{"formula": "VPtSSe3", "sg": "P3m1", "case": "(0001)-plane biaxial strain: -4.5%", "xc": "PBE+D3(BJ)", "unit-cell parameter a [Å]": 3.420, "unit-cell parameter c [Å]": 11.24, "density ρ [g cm⁻³]": 7.512, "average nearest-neighbor distance [Å]": 2.448, "shortest Pt–neighbor distance in the first coordination shell [Å]": 2.477, "d_max from Pt to its first coordination shell [Å]": 2.479}
{"formula": "MnMoGe2", "sg": "P21", "case": "(001)-plane biaxial strain: +1%", "xc": "PBE", "unit-cell parameter a [Å]": 4.983, "b [Å]": 4.931, "unit-cell parameter c [Å]": 4.913, "density ρ [g cm⁻³]": 8.148, "average nearest-neighbor distance [Å]": 2.505, "shortest Ge–neighbor distance in the first coordination shell [Å]": 2.497}
{"formula": "AlB2N3", "sg": "Cmcm", "case": "at p = 2 GPa", "xc": "rev-vdW-DF2", "unit-cell parameter a [Å]": 2.670, "b [Å]": 14.36, "unit-cell parameter c [Å]": 6.232, "density ρ [g cm⁻³]": 2.520, "average nearest-neighbor distance [Å]": 1.488, "shortest Al–neighbor distance in the first coordination shell [Å]": 1.719}
{"formula": "gray selenium (Se)", "expt.": "a = 4.368, c = 4.958 Å (trigonal chain structure, x-ray diffraction), density = 4810 kg/m³, or 4.81 g/cm³ (grey)", "xc": "PBE+D3(BJ)", "unit-cell parameter a [Å]": 4.060, "unit-cell parameter c [Å]": 5.136, "density ρ [g cm⁻³]": 5.366, "average nearest-neighbor distance [Å]": 2.444, "d_min(Se–any atom) [Å]": 2.444}